{"formula": "CoCr3Nb2", "sg": "R-3m", "xc": "MACE-MPA-0 (machine-learned potential)", "formation energy [eV/atom]": -0.1}
{"formula": "GaInO2P2Zn2", "sg": "Pm", "case": "2/2 superlattice", "xc": "r²SCAN", "reflectivity at 589 nm [%]": 25.36, "n(589 nm)": 2.932, "k at 589 nm": 0.503, "n(193 nm)": 2.057, "k at 193 nm": 2.034}
{"formula": "Ag2BrI", "case": "2D slab, 2L, θ = 180°, I atop Ag", "xc": "rev-vdW-DF2", "remark": "doubtful", "ionization potential [eV]": 6.2}
{"formula": "Co2P2Ti", "sg": "P-3m1", "xc": "RPA@r2SCAN", "formation energy [eV/atom]": -0.7}
{"formula": "C2NbW", "sg": "Pmc2_1", "case": "2/2 superlattice", "xc": "r²SCAN", "density of states within about 0.4 eV of the Fermi energy [states/eV per atom]": 0.533}
{"formula": "At2Sn", "case": "2D slab", "xc": "LDA+SOC", "remark": "doubtful: it includes the strain energy of another functional's geometry", "formation energy [eV/atom]": -0.2}
{"formula": "Ba2BiOSbSr2", "sg": "I4mm", "case": "1/1 superlattice", "xc": "HSE06", "D_calc [g/cc]": 5.423, "mean nearest-neighbour distance [Å]": 2.880, "lattice parameter a [Å]": 5.148, "cell parameter along the c axis [Å]": 18.41, "average distance from Ba to the nearest atom [Å]": 2.620, "average distance from Sr to the nearest atom [Å]": 2.843}
{"formula": "Al3CuRh4", "sg": "Pmmm", "xc": "MACE-MPA-0 (machine-learned potential)", "mean atomic volume [Å3/atom]": 13}
{"formula": "Co3Ni3Pt2", "sg": "Pmmm", "case": "1 + 1 superlattice", "xc": "MACE-MPA-0 (machine-learned potential)", "Voigt–Reuss–Hill shear modulus [GPa]": 106.9, "Hill-averaged Young's modulus [GPa]": 276.2, "νH": 0.292, "longitudinal wave speed cL in a polycrystal [km s⁻¹]": 5.385, "vt (polycrystal) [km s⁻¹]": 2.918, "Debye temperature from elastic constants [K]": 420.1}
{"formula": "NiZn3", "sg": "I4/mmm", "xc": "optB88-vdW", "density of states within about 0.4 eV of the Fermi energy [states/eV per atom]": 0.295}
{"formula": "AsCu3S2Se2", "sg": "Cmm2", "case": "1/1 superlattice", "xc": "HSE06", "remark": "doubtful: it includes the strain energy of another functional's geometry", "formation energy [eV/atom]": -0.2}
{"formula": "AuIn4Rh", "sg": "P4/mmm", "xc": "r²SCAN", "density of states within about 0.4 eV of the Fermi energy [states/eV per atom]": 0.408}
{"formula": "delafossite copper(I) gallium oxide", "xc": "r²SCAN", "formation energy [eV/atom]": -1.5}
{"formula": "GaIr3Y2", "sg": "R-3m", "xc": "MACE-MPA-0 (machine-learned potential)", "formation energy [eV/atom]": -0.8}
{"formula": "InN2Ti6Tl", "sg": "P4/mmm", "case": "1/1 superlattice", "xc": "LAK", "density of states within about 0.4 eV of the Fermi energy [states/eV per atom]": 1.005}
{"formula": "Ag2AlInSe4", "sg": "Pm", "case": "1/1 superlattice", "xc": "HSE06", "remark": "doubtful: it includes the strain energy of another functional's geometry", "formation energy [eV/atom]": -0.6}
{"formula": "Au3Bi2In", "sg": "I4/mmm", "xc": "SG4", "density of states within about 0.4 eV of the Fermi energy [states/eV per atom]": 0.497}
{"formula": "FeCo2Zn", "sg": "Fm-3m", "xc": "WC", "density of states within about 0.4 eV of the Fermi energy [states/eV per atom]": 0.775, "spin polarization around the Fermi energy [%]": -24.31, "largest single-site spin moment (m_max) [Bohr magnetons]": 2.589}
{"formula": "CdCsLaS3", "sg": "Cmcm", "xc": "TPSS", "remark": "doubtful: it includes the strain energy of another functional's geometry", "formation energy [eV/atom]": -1.5}
{"formula": "Hf2SeTe", "sg": "Pmc2_1", "xc": "PBEsol", "calculated bandgap [eV]": 0.0}
{"formula": "CoIrSc2", "sg": "Fm-3m", "xc": "PBEsol", "lattice parameter a [Å]": 6.283, "D_calc [g/cc]": 9.135, "mean nearest-neighbour distance [Å]": 2.720, "mean separation ⟨d⟩ between cobalt and its 8 closest neighbors [Å]": 2.720}
{"formula": "LiAuSe", "sg": "Cmcm", "xc": "M05", "calculated bandgap [eV]": 2.6}
{"formula": "alpha-yttrium dicarbide", "xc": "PBEsol", "lattice parameter a [Å]": 3.624, "cell parameter along the c axis [Å]": 6.149, "D_calc [g/cc]": 4.643, "mean nearest-neighbour distance [Å]": 1.676, "mean separation ⟨d⟩ between yttrium and its 10 closest neighbors [Å]": 2.600, "measured": "a = 3.677, c = 6.188 Å (diffraction), density = 4.528 g/cm³ (CaC2 type)"}
{"formula": "GeNi2SiTi", "sg": "P4/mmm", "case": "2/2 superlattice", "xc": "PBEsol", "formation energy [eV/atom]": -0.6}